DFT results

According to optB86b-vdW, ZrSnS3 (Pnma) (remark: without LO-TO splitting) has a top optical phonon of 330 cm-1. Experimentally, it has a highest zone-centre phonon of 331.5 cm⁻¹ (single crystal, 5 K, Raman).
According to revPBE+D3, cadmoselite (cadmium selenide) (remark: without LO-TO splitting) has a top optical phonon of 189 cm-1.
According to PBEsol, harmonic, on the crystal relaxed again in that, tetragonal bismuth oxyiodide (remark: without LO-TO splitting) has a top optical phonon of 437 cm-1.
According to B3LYP, hcp Mg (P63/mmc) (remark: without LO-TO splitting) has a top optical phonon of 244 cm-1. In the lab, Mg (P63/mmc) shows a highest zone-centre phonon of 7.23 THz, or 241 cm⁻¹ (hcp, 290 K, Γ3+ mode, from force-constant fit to measured phonon data).
At the r2SCAN+rVV10 level, V2GeC (P63/mmc) (remark: without LO-TO splitting) shows a top optical phonon of 671 cm-1.
According to r2SCANh, AgGaTe2 (I-42d) (remark: without LO-TO splitting) has a top optical phonon of 205 cm-1.
According to optB86b-vdW, rock-salt lithium chloride (Fm-3m) (remark: without LO-TO splitting) has a top optical phonon of 204 cm-1. As measured, LiCl (Fm-3m) has a highest zone-centre phonon of 201 cm⁻¹ (film, far-infrared transmission).
According to rev-vdW-DF2, spinel zinc cobaltite (remark: without LO-TO splitting) has a top optical phonon of 696 cm-1. When ZnCo2O4 (spinel, Fd-3m) is measured, the highest zone-centre phonon is 686.31 cm⁻¹ (A1g, highest Raman mode, cation-disordered electrodeposited film, Raman spectroscopy).
At the revPBE level, rock-salt rubidium fluoride (Fm-3m) (remark: without LO-TO splitting) shows a top optical phonon of 110 cm-1. Measurements on RbF (Fm-3m) find a highest zone-centre phonon of 156 cm⁻¹ (far-infrared reflection).
At the r²SCAN level, scheelite-type barium molybdate (remark: without LO-TO splitting) shows a top optical phonon of 907 cm-1. When it is measured, the highest zone-centre phonon is 892 cm⁻¹ (spontaneous Raman).
At the PET-OMat, harmonic, on a structure that the potential relaxed and DFT didn't level, B1 lead sulfide (remark: without LO-TO splitting) shows a top optical phonon of 43 cm-1. Experimentally, it has a highest zone-centre phonon of 65.04 cm⁻¹ (300 K, zone-centre TO phonon).
According to MS2, zinc-blende aluminum arsenide (F-43m) (remark: without LO-TO splitting) has a top optical phonon of 366 cm-1. When AlAs (F-43m) is measured, the highest zone-centre phonon is 363 cm⁻¹ (zinc blende, Raman).
At the revPBE+D3 level, cubic potassium cobalt fluoride (remark: without LO-TO splitting) shows a top optical phonon of 381 cm-1. Experimentally, it has a highest zone-centre phonon of 423 cm⁻¹ (at room temperature, by infrared reflectivity, on a single crystal).
At the LAK level, rhombohedral chromium tribromide (remark: without LO-TO splitting) shows a top optical phonon of 295 cm-1. Experimentally, it has a highest zone-centre phonon of 278 cm⁻¹ (rhombohedral BiI3 type, single crystal, Raman spectroscopy).
At the PET-OMAD, harmonic, on a structure that the potential relaxed and DFT didn't level, 1T-titanium diselenide (remark: without LO-TO splitting) shows a top optical phonon of 306 cm-1.
At the HSE level, zinc-blende mercury telluride (remark: without LO-TO splitting) shows a top optical phonon of 104 cm-1. When HgTe (zinc blende, F-43m) is measured, the highest zone-centre phonon is 116 cm⁻¹ (film, 1.5 K, resonant Raman scattering).